Zn3CdHg6S4Te6 in Pm / r2SCAN / mean Cd–neighbor distance (4 nearest neighbors) 2.723 Å / mean Zn–neighbor distance (4 nearest neighbors) 2.529 Å
NbW$_{4}$Mo$_{5}$ in P4/mmm, neutral vacant Nb site, 40-atom supercell, referenced to the pure elements / r2SCAN / formation energy 4.48 eV
TaNb$_{5}$P$_{6}$ in C2, Sb incorporated on the P sublattice (site 1 of 4), substituted fraction x = 1/18 / r²SCANh (remark: doubtful) / calculated largest eigenvalue gap in the neighborhood of the Fermi level 0.237 eV / calculated E$_{LUMO}$ − E$_{HOMO}$ 0.237 eV
SrPb$_{3}$Ba$_{2}$B$_{2}$N$_{6}$ in I4mm / PBEsol / V/N 18.5 Å^3/atom
MgVI$_{4}$ in P2/m, atomically thin sheet, layer number N = 1 / MACE-MPA-0+D3(BJ) (machine-learned potential) / ΔE$_{f}$ -1.00 eV/atom
CaIrCoSi$_{2}$ in I$\bar{4}$m2, (100) slab, film thickness 7.9 Å / HSE06 / calculated energy band gap 0.00 eV
Ga$_{2}$SeS in Cm, atomically thin sheet, layer number N = 1 / rVV10 / cleaving energy 0.31 J m⁻²
SiC$_{2}$N$_{4}$ in Pn$\bar{3}$m, F incorporated on the N sublattice, substituted fraction x = 1/16 / HSE06 / calculated largest eigenvalue gap in the neighborhood of the Fermi level 5.194 eV / calculated E$_{LUMO}$ − E$_{HOMO}$ 5.194 eV
In$_{4}$Sn$_{5}$ in C2/m, (010) slab, film thickness 9.6 Å / r²SCAN+SOC (remark: doubtful) / D(E) averaged from about 0.2 eV below to about 0.2 eV above E$_{F}$ 0.396 states/eV per atom
Ru$_{5}$Rh$_{2}$Al$_{7}$ in P2/m, Cu incorporated on the Rh sublattice, substituted fraction x = 1/4 / AM05 / D(E) averaged from about 0.4 eV below to about 0.4 eV above E$_{F}$ 0.573 states/eV per atom
CsCaHCl$_{2}$ in P4/mmm / PBEsol / Hill shear modulus 16.37 GPa / Hill Young's modulus E$_{H}$ 40.90 GPa / single-crystal elastic constant C11 63.89 GPa / single-crystal elastic constant C12 10.21 GPa / single-crystal elastic constant C13 13.51 GPa / single-crystal elastic constant C33 44.86 GPa
theta-TaN in P-6m2, P substituting for N, 1 in 18 / r2SCAN / lattice parameter a 2.963 Å / lattice constant c 2.908 Å / average bond length at the dopant site (6 nearest neighbors) 2.343 Å / lattice volume change on a per-atom basis 2.708 %
ZrTiC$_{2}$ in R$\bar{3}$m, (11$\bar{2}$0) slab, film thickness 8.0 Å / r²SCAN+rVV10 (remark: doubtful: it includes the strain energy of another functional's geometry) / surface energy per unit area 3.75 J m⁻²
alpha-Ga$_{4}$GeO$_{8}$ in C2/m / HSE06 / lattice parameter a 12.25 Å / length of lattice vector b 3.001 Å / lattice constant c 9.398 Å / conventional-cell β 125.2 degrees; vs observed: a = 12.169, b = 3.005, c = 9.414 Å (diffraction, on the paper's own axes)
LuNiAl$_{2}$ in Cmcm / SevenNet-l3i5 (machine-learned potential) / ΔE$_{f}$ -0.67 eV/atom
Ga3AlP3As in Pm, neutral P vacancy (next to 4 Ga), 32-atom cell, from the pure elements / PBEsol / formation energy 3.18 eV
ZrTaNb$_{4}$N$_{6}$ in P3m1, neutral vacant Nb site (site 2 of 4), 48-atom supercell, referenced to the pure elements / r2SCAN / formation energy 2.32 eV
Mg$_{6}$Pd$_{2}$Zn in P$\bar{3}$m1, (11$\bar{2}$0) slab, film thickness 6.9 Å / rev-vdW-DF2 / calculated energy band gap 0.00 eV
Bi$_{2}$InSbSTe$_{5}$ in Pm / rev-vdW-DF2 / ΔE$_{f}$ -0.23 eV/atom
RhCo in P2/m, (001) slab, film thickness 12.6 Å / LDA (remark: doubtful: it includes the strain energy of another functional's geometry) / surface energy per unit area 2.77 J m⁻²
Hf$_{4}$C$_{3}$S in R$\bar{3}$m, neutral vacant Hf site (3-fold site), supercell of 32 atoms / r²SCAN+D3(BJ) / D(E) averaged from about 0.4 eV below to about 0.4 eV above E$_{F}$ 0.129 states/eV per atom
RhCu$_{2}$ in P$\bar{3}$m1, (0001) slab, film thickness 18.8 Å / HSE06 (remark: doubtful: it includes the strain energy of another functional's geometry) / surface energy per unit area 1.52 J m⁻²
Zr$_{5}$NO$_{2}$ in C2/c, (110) slab, film thickness 9.8 Å / HSE06 (remark: doubtful: it includes the strain energy of another functional's geometry) / surface energy per unit area 1.75 J m⁻²
GaPbIO$_{6}$ in P312, (11$\bar{2}$0) slab, film thickness 7.8 Å / HSE06 / ionization potential 7.99 eV